{"compound": "trigonal Bi2Pt", "space_group": "P31m, trigonal", "method": "r²SCAN+rVV10", "remark": "metallic, and in good metals electrons carry most of the heat", "Wiedemann–Franz estimate of the electron thermal conductivity in r2SCAN at 300 K [W/m·K]": 13, "K/μ": 2.57, "longitudinal sound velocity [km/s]": 2.53, "transverse acoustic velocity [km/s]": 1.28, "average acoustic velocity [km/s]": 1.44, "Debye characteristic temperature [K]": 144, "minimum lattice thermal conductivity [W/m·K]": 0.32, "experiment": "Bi2Pt (cubic beta phase, Pa-3): Debye temperature = 199 K (single crystal, calorimetric, relaxation calorimetry)"}
{"compound": "tetragonal Ni2GdP2", "space_group": "I4/mmm, tetragonal", "method": "r²SCAN", "remark": "metallic, and in good metals electrons carry most of the heat", "κ_e at 300 K (Wiedemann–Franz, PBEsol) [W/m·K]": 39, "K/μ": 1.66, "longitudinal sound velocity [km/s]": 5.88, "transverse acoustic velocity [km/s]": 3.40, "average acoustic velocity [km/s]": 3.77, "Debye characteristic temperature [K]": 465, "minimum lattice thermal conductivity [W/m·K]": 1.2}
{"compound": "hexagonal Ti4AlN2S", "space_group": "P-6m2, hexagonal", "method": "r²SCAN", "remark": "metallic, and in good metals electrons carry most of the heat", "electronic contribution to the thermal conductivity at 300 K (Wiedemann–Franz law) [W/m·K]": 21, "K/μ": 1.44, "longitudinal sound velocity [km/s]": 8.52, "transverse acoustic velocity [km/s]": 5.12, "average acoustic velocity [km/s]": 5.66, "Debye characteristic temperature [K]": 723, "minimum lattice thermal conductivity [W/m·K]": 1.9}
{"compound": "orthorhombic IrGe2", "space_group": "Pnnm, orthorhombic", "method": "r²SCAN", "remark": "metallic, and in good metals electrons carry most of the heat", "electronic contribution to the thermal conductivity at 300 K (Wiedemann–Franz law) [W/m·K]": 25, "K/μ": 1.96, "longitudinal sound velocity [km/s]": 4.84, "transverse acoustic velocity [km/s]": 2.67, "average acoustic velocity [km/s]": 2.97, "Debye characteristic temperature [K]": 343, "minimum lattice thermal conductivity [W/m·K]": 0.85}
{"compound": "tetragonal Ru4Ta3Mg", "space_group": "I4/mmm, tetragonal", "method": "r²SCAN", "remark": "metallic, and in good metals electrons carry most of the heat", "electronic contribution to the thermal conductivity at 300 K (Wiedemann–Franz law) [W/m·K]": 15, "K/μ": 2.14, "longitudinal sound velocity [km/s]": 5.47, "transverse acoustic velocity [km/s]": 2.93, "average acoustic velocity [km/s]": 3.27, "Debye characteristic temperature [K]": 392, "minimum lattice thermal conductivity [W/m·K]": 1.0}
{"compound": "cubic AuRuNb6", "space_group": "Pm-3, cubic", "method": "r²SCAN", "remark": "metallic, and in good metals electrons carry most of the heat", "electronic contribution to the thermal conductivity at 300 K (Wiedemann–Franz law) [W/m·K]": 13, "K/μ": 2.38, "longitudinal sound velocity [km/s]": 5.64, "transverse acoustic velocity [km/s]": 2.93, "average acoustic velocity [km/s]": 3.28, "Debye characteristic temperature [K]": 377, "minimum lattice thermal conductivity [W/m·K]": 0.95}
{"compound": "hexagonal Ca3Si5", "space_group": "P-62m, hexagonal", "method": "r²SCAN", "remark": "metallic, and in good metals electrons carry most of the heat", "electronic contribution to the thermal conductivity at 300 K (Wiedemann–Franz law) [W/m·K]": 10, "K/μ": 1.28, "longitudinal sound velocity [km/s]": 6.72, "transverse acoustic velocity [km/s]": 4.15, "average acoustic velocity [km/s]": 4.58, "Debye characteristic temperature [K]": 484, "minimum lattice thermal conductivity [W/m·K]": 1.1}
{"compound": "CaCo2Ge2", "space_group": "I4/mmm", "method": "r²SCAN", "remark": "metallic, and in good metals electrons carry most of the heat", "electronic contribution to the thermal conductivity at 300 K (Wiedemann–Franz law) [W/m·K]": 55, "K/μ": 1.27, "longitudinal sound velocity [km/s]": 5.31, "transverse acoustic velocity [km/s]": 3.29, "average acoustic velocity [km/s]": 3.63, "Debye characteristic temperature [K]": 429, "minimum lattice thermal conductivity [W/m·K]": 1.0}
{"compound": "hexagonal GaCu3", "space_group": "P63/mmc, hexagonal", "method": "r²SCAN", "remark": "metallic, and in good metals electrons carry most of the heat", "electronic contribution to the thermal conductivity at 300 K (Wiedemann–Franz law) [W/m·K]": 150, "K/μ": 2.90, "longitudinal sound velocity [km/s]": 4.95, "transverse acoustic velocity [km/s]": 2.41, "average acoustic velocity [km/s]": 2.70, "Debye characteristic temperature [K]": 350, "minimum lattice thermal conductivity [W/m·K]": 1.0}
{"compound": "Cu3TiS4", "space_group": "P-43m", "method": "r²SCAN", "remark": "metallic, and in good metals electrons carry most of the heat", "κ_e at 300 K (Wiedemann–Franz, PBEsol) [W/m·K]": 5.5, "K/μ": 2.40, "longitudinal sound velocity [km/s]": 4.00, "transverse acoustic velocity [km/s]": 2.07, "average acoustic velocity [km/s]": 2.32, "Debye characteristic temperature [K]": 253, "minimum lattice thermal conductivity [W/m·K]": 0.61}
{"compound": "α2-GaTi3", "method": "r²SCAN", "remark": "metallic, and in good metals electrons carry most of the heat", "electronic contribution to the thermal conductivity at 300 K (Wiedemann–Franz law) [W/m·K]": 14, "K/μ": 2.11, "longitudinal sound velocity [km/s]": 6.11, "transverse acoustic velocity [km/s]": 3.29, "average acoustic velocity [km/s]": 3.68, "Debye characteristic temperature [K]": 433, "minimum lattice thermal conductivity [W/m·K]": 1.1, "experiment": "Debye temperature = 430 K (polycrystal, calorimetric, specific heat)"}
{"compound": "rhombohedral ZnLaAsN", "space_group": "R3m, rhombohedral", "method": "r²SCAN", "remark": "metallic, and in good metals electrons carry most of the heat", "electronic contribution to the thermal conductivity at 300 K (Wiedemann–Franz law) [W/m·K]": 10, "K/μ": 3.51, "longitudinal sound velocity [km/s]": 4.26, "transverse acoustic velocity [km/s]": 1.94, "average acoustic velocity [km/s]": 2.18, "Debye characteristic temperature [K]": 236, "minimum lattice thermal conductivity [W/m·K]": 0.60}
{"compound": "Ni3Ga7", "space_group": "Im-3m", "method": "r²SCAN", "remark": "metallic, and in good metals electrons carry most of the heat", "electronic contribution to the thermal conductivity at 300 K (Wiedemann–Franz law) [W/m·K]": 48, "K/μ": 1.86, "longitudinal sound velocity [km/s]": 5.18, "transverse acoustic velocity [km/s]": 2.90, "average acoustic velocity [km/s]": 3.23, "Debye characteristic temperature [K]": 393, "minimum lattice thermal conductivity [W/m·K]": 1.0}
{"compound": "tetragonal Zr2CN", "space_group": "P4/mmm, tetragonal", "method": "r²SCAN", "remark": "metallic, and in good metals electrons carry most of the heat", "electronic contribution to the thermal conductivity at 300 K (Wiedemann–Franz law) [W/m·K]": 52, "K/μ": 1.35, "longitudinal sound velocity [km/s]": 8.47, "transverse acoustic velocity [km/s]": 5.17, "average acoustic velocity [km/s]": 5.71, "Debye characteristic temperature [K]": 731, "minimum lattice thermal conductivity [W/m·K]": 1.9}
{"compound": "tetragonal Al6CuCa", "space_group": "P4/mmm, tetragonal", "method": "r²SCAN", "remark": "metallic, and in good metals electrons carry most of the heat", "electronic contribution to the thermal conductivity at 300 K (Wiedemann–Franz law) [W/m·K]": 62, "K/μ": 1.50, "longitudinal sound velocity [km/s]": 6.99, "transverse acoustic velocity [km/s]": 4.16, "average acoustic velocity [km/s]": 4.60, "Debye characteristic temperature [K]": 516, "minimum lattice thermal conductivity [W/m·K]": 1.2}
{"compound": "trigonal Ti3AgS6", "space_group": "P-31c, trigonal", "method": "r²SCAN", "remark": "metallic, and in good metals electrons carry most of the heat", "electronic contribution to the thermal conductivity at 300 K (Wiedemann–Franz law) [W/m·K]": 7.3, "K/μ": 1.96, "longitudinal sound velocity [km/s]": 4.85, "transverse acoustic velocity [km/s]": 2.68, "average acoustic velocity [km/s]": 2.98, "Debye characteristic temperature [K]": 329, "minimum lattice thermal conductivity [W/m·K]": 0.78}
{"compound": "monoclinic Al2Ga2Mn3", "space_group": "C2/m, monoclinic", "method": "r²SCAN", "remark": "metallic, and in good metals electrons carry most of the heat", "κ_e at 300 K (Wiedemann–Franz, PBEsol) [W/m·K]": 13, "K/μ": 1.39, "longitudinal sound velocity [km/s]": 5.68, "transverse acoustic velocity [km/s]": 3.44, "average acoustic velocity [km/s]": 3.80, "Debye characteristic temperature [K]": 468, "minimum lattice thermal conductivity [W/m·K]": 1.2}
{"compound": "rhombohedral Mg2B", "space_group": "R-3m, rhombohedral", "method": "r²SCAN", "remark": "metallic, and in good metals electrons carry most of the heat", "electronic contribution to the thermal conductivity at 300 K (Wiedemann–Franz law) [W/m·K]": 110, "K/μ": 1.48, "longitudinal sound velocity [km/s]": 7.92, "transverse acoustic velocity [km/s]": 4.72, "average acoustic velocity [km/s]": 5.23, "Debye characteristic temperature [K]": 620, "minimum lattice thermal conductivity [W/m·K]": 1.5}
{"compound": "orthorhombic ScCa2O3", "space_group": "Immm, orthorhombic", "method": "r²SCAN", "remark": "metallic, and in good metals electrons carry most of the heat", "electronic contribution to the thermal conductivity at 300 K (Wiedemann–Franz law) [W/m·K]": 31, "K/μ": 1.44, "longitudinal sound velocity [km/s]": 8.37, "transverse acoustic velocity [km/s]": 5.03, "average acoustic velocity [km/s]": 5.56, "Debye characteristic temperature [K]": 711, "minimum lattice thermal conductivity [W/m·K]": 1.9}
{"compound": "Pt2Al3", "space_group": "P-3m1", "method": "r²SCAN", "remark": "metallic, and in good metals electrons carry most of the heat", "electronic contribution to the thermal conductivity at 300 K (Wiedemann–Franz law) [W/m·K]": 120, "K/μ": 1.99, "longitudinal sound velocity [km/s]": 5.37, "transverse acoustic velocity [km/s]": 2.95, "average acoustic velocity [km/s]": 3.28, "Debye characteristic temperature [K]": 389, "minimum lattice thermal conductivity [W/m·K]": 0.99}
{"compound": "tetragonal Pd2LuSi2", "space_group": "I4/mmm, tetragonal", "method": "r²SCAN", "remark": "metallic, and in good metals electrons carry most of the heat", "electronic contribution to the thermal conductivity at 300 K (Wiedemann–Franz law) [W/m·K]": 47, "K/μ": 2.72, "longitudinal sound velocity [km/s]": 4.93, "transverse acoustic velocity [km/s]": 2.45, "average acoustic velocity [km/s]": 2.75, "Debye characteristic temperature [K]": 322, "minimum lattice thermal conductivity [W/m·K]": 0.84}
{"compound": "cubic Ni6W6C", "space_group": "Fd-3m, cubic", "method": "r²SCAN", "remark": "metallic, and in good metals electrons carry most of the heat", "electronic contribution to the thermal conductivity at 300 K (Wiedemann–Franz law) [W/m·K]": 8.8, "K/μ": 2.10, "longitudinal sound velocity [km/s]": 5.79, "transverse acoustic velocity [km/s]": 3.13, "average acoustic velocity [km/s]": 3.49, "Debye characteristic temperature [K]": 451, "minimum lattice thermal conductivity [W/m·K]": 1.3, "experiment": "Debye temperature = 407 K (calorimetric, T^3 term of low-temperature specific heat)"}
{"compound": "tetragonal CuZr2As4", "space_group": "P-4m2, tetragonal", "method": "r²SCAN", "remark": "metallic, and in good metals electrons carry most of the heat", "electronic contribution to the thermal conductivity at 300 K (Wiedemann–Franz law) [W/m·K]": 40, "K/μ": 1.92, "longitudinal sound velocity [km/s]": 5.26, "transverse acoustic velocity [km/s]": 2.92, "average acoustic velocity [km/s]": 3.25, "Debye characteristic temperature [K]": 365, "minimum lattice thermal conductivity [W/m·K]": 0.88}
{"compound": "CsCl-type MgLa", "method": "r²SCAN", "remark": "metallic, and in good metals electrons carry most of the heat", "electronic contribution to the thermal conductivity at 300 K (Wiedemann–Franz law) [W/m·K]": 12, "K/μ": 1.62, "longitudinal sound velocity [km/s]": 3.83, "transverse acoustic velocity [km/s]": 2.22, "average acoustic velocity [km/s]": 2.47, "Debye characteristic temperature [K]": 233, "minimum lattice thermal conductivity [W/m·K]": 0.46}